Calculated properties

Hf3O8W (space group C222) | PET-OMat-S (machine-learned potential) | bulk modulus B 184 GPa
CaMgO6Ti2 (space group Imm2) | rigid-ion Morse (force field) | bulk modulus B 186 GPa
HgPb3STe3 (space group Pmm2) | PBEsol | bulk modulus B 39 GPa
rock-salt CTi | PBE | bulk modulus B 250 GPa [measured: bulk modulus = 242 GPa (cubic, polycrystal, 293 K)]
rock-salt TeY (space group Fm-3m) | r2SCAN | bulk modulus B 66 GPa [measured: bulk modulus = 67 GPa (powder, high-pressure energy-dispersive XRD)]
ordered AlAs0.5Sb0.5 (space group R3m) | MACE-MPA-0+D3(BJ) (machine-learned potential) | bulk modulus B 70 GPa
Co2Si6Zr (space group I4/mmm) | SevenNet-0 (machine-learned potential) | bulk modulus B 163 GPa
AlOI (space group Pmmn) | PET-OMAD-S+D3(BJ) (machine-learned potential) | bulk modulus B 53 GPa